{"compound": "orthorhombic ZrP₂O₇ (zirconium diphosphate)", "space_group": "Pnnm, #58", "measured": "ZrP2O7 (Pbca): volume 14.01 Å³/atom (diffraction)", "method": "SevenNet-0 (machine-learned potential)", "volume [Å^3/atom]": 16.1}
{"compound": "hexagonal ThPtIn", "space_group": "P-62m, #189", "method": "GGA-PBEsol", "volume [Å^3/atom]": 22.6}
{"compound": "monoclinic Eu₂ZnIn₃", "space_group": "Cm, #8", "method": "GGA-PBEsol", "volume [Å^3/atom]": 25.3}
{"compound": "orthorhombic La₄Pt₃Pb", "space_group": "Pmm2, #25", "method": "PET-OMAD-S (machine-learned potential)", "volume [Å^3/atom]": 26.5}
{"compound": "monoclinic Zr₂TiRuN₄", "space_group": "P2₁/m, #11", "method": "SevenNet-0 (machine-learned potential)", "volume [Å^3/atom]": 11.4}
{"compound": "trigonal HfTa₂NbN₄", "space_group": "P3m1, #156", "method": "r²SCAN", "volume [Å^3/atom]": 10.8}
{"compound": "cubic NaH (sodium hydride)", "space_group": "Fm-3m, #225", "measured": "volume 14.53 Å³/atom (diffraction)", "method": "LDA", "volume [Å^3/atom]": 12.9}
{"compound": "rhombohedral La₂PtSe", "space_group": "R-3m, #166", "method": "GGA-PBEsol", "volume [Å^3/atom]": 27.4}
{"compound": "monoclinic Mg₄RhAu", "space_group": "P2/m, #10", "method": "GGA-PBEsol", "volume [Å^3/atom]": 17.6}
{"compound": "rhombohedral SnPbO₃", "space_group": "R-3, #148", "measured": "SnPbO3 (Fd-3m): volume 15.39 Å³/atom (diffraction)", "method": "r²SCAN+rVV10", "volume [Å^3/atom]": 16.4}
{"compound": "MnAlGe", "space_group": "Pnma", "measured": "MnAlGe (P4/nmm): volume 15.15 Å³/atom (diffraction)", "method": "GGA-PBEsol", "volume [Å^3/atom]": 12.9}
{"compound": "tetragonal Li₂Bi₂ZrO₄Se₂", "space_group": "I4/mmm, #139", "method": "r²SCAN", "volume [Å^3/atom]": 15.6}